Benchmark for rutile TiO2 (P42/mnm)

Static dielectric constant. Measurements give 173 (rutile, single crystal, along the principal crystal axis) and 114 (rutile). Calculations give 203 with HSEsol, 162.2 with r2SCAN+U, 195 with r2SCAN0, 442.4 with PBEsol, 179.7 with LDA, 476 with r2SCAN, 340.9 with r2SCAN+D3(BJ)-ATM, 182 with HSE06+D3 and 317 with r2SCAN+D3(BJ).

Young's modulus. In the lab it is 283 GPa (rutile, ceramic), 273 GPa (density 4200 kg/m3, read from graph), 277 GPa (rutile) and 284.2 GPa (density 4250 kg/m3, read from graph). Calculations give 264.8 GPa with MACE-MPA-0 (machine-learned potential), 289 GPa with LAK, 307 GPa with r2SCAN, 287.6 GPa with PBEsol, 330.9 GPa with rigid-ion Morse (force field), 309 GPa with r2SCAN+D4, 278.4 GPa with PBE, 324.6 GPa with PBE0, 327 GPa with HSE06+D3, 307 GPa with r2SCAN+D3, 291.7 GPa with LDA, 236.1 GPa with CHGNet 0.3.0 (machine-learned potential), 242.5 GPa with SevenNet-0 (machine-learned potential) and 323.3 GPa with HSE06.

C11. In the lab it is 267.4 GPa (rutile, single crystal), 273 GPa (rutile, single crystal, 293 K) and 284.2 GPa (rutile, single crystal, 100 K). Calculations give 284.7 GPa with SCAN, 267 GPa with optB88-vdW, 293.1 GPa with LDA, 258 GPa with PBE, 268 GPa with optB86b-vdW, 290.8 GPa with r2SCAN, 316 GPa with HSEsol, 262 GPa with revPBE+D3, 302 GPa with HSE06, 278 GPa with PBEsol, 270 GPa with AM05, 303.9 GPa with PBE0, 295.1 GPa with LDA+U and 267 GPa with revTPSS.

C44. In the lab it is 124.43 GPa (rutile, single crystal, 298 K), 125 GPa (rutile, single crystal, 293 K), 124.4 GPa (rutile, single crystal, 298 K, adiabatic) and 123.9 GPa (rutile, single crystal). Calculations give 116.1 GPa with PET-OMAD-S (machine-learned potential), 119 GPa with optB86b-vdW, 128 GPa with r2SCAN, 129 GPa with r2SCAN+rVV10, 114.9 GPa with PBE, 118 GPa with revPBE+D3, 132.5 GPa with HSE06, 123.9 GPa with LDA, 92 GPa with CHGNet 0.3.0 (machine-learned potential), 112.4 GPa with BLYP, 119.1 GPa with PBEsol, 118 GPa with PBE+D3, 134 GPa with r2SCANh and 133 GPa with PBE0.

Highest zone-center phonon (calculated without LO-TO splitting). Experiment gives 826 cm⁻¹ (rutile, Raman), 24.78 THz, or 826.6 cm⁻¹ (rutile, B2g mode, Raman scattering) and 828 cm⁻¹ (300 K, polarised Raman). Calculations give 816 cm⁻¹ with LDA, 792.5 cm⁻¹ with optB86b-vdW, 799.3 cm⁻¹ with PET-OMAD-S+D3(BJ) (machine-learned potential), 811.6 cm⁻¹ with r2SCAN, 757 cm⁻¹ with SevenNet-l3i5 (machine-learned potential), 820 cm⁻¹ with r2SCAN+rVV10, 793.9 cm⁻¹ with PBEsol, 821 cm⁻¹ with r2SCAN+D3(BJ), 882.5 cm⁻¹ with rigid-ion Morse (force field), 828.6 cm⁻¹ with HSE06, 769 cm⁻¹ with PET-OMat-S (machine-learned potential), 789.5 cm⁻¹ with PBE+D3(BJ)-ATM, 769.5 cm⁻¹ with PBE and 763.2 cm⁻¹ with vdW-DF.

Longitudinal speed of sound. In the lab it is 9.21 km/s (rutile, isotropic polycrystalline average), 9400 m/s, or 9.4 km/s (rutile, average value) and 9.26 km/s (Voigt-Reuss-Hill average of measured elastic constants). Calculations give 9.63 km/s with r2SCAN, 9.233 km/s with PBE, 9.378 km/s with PET-MAD-S 1.6 (machine-learned potential), 9.391 km/s with PBEsol, 9.477 km/s with SCAN, 9.795 km/s with PBE0, 9.775 km/s with HSE06, 9.297 km/s with PET-OMat-S (machine-learned potential), 9.036 km/s with RPBE, 9.577 km/s with LDA+U, 9.206 km/s with SevenNet-l3i5 (machine-learned potential), 9.548 km/s with LDA, 9.762 km/s with rigid-ion Morse (force field) and 8.82 km/s with PET-OMAD-S (machine-learned potential).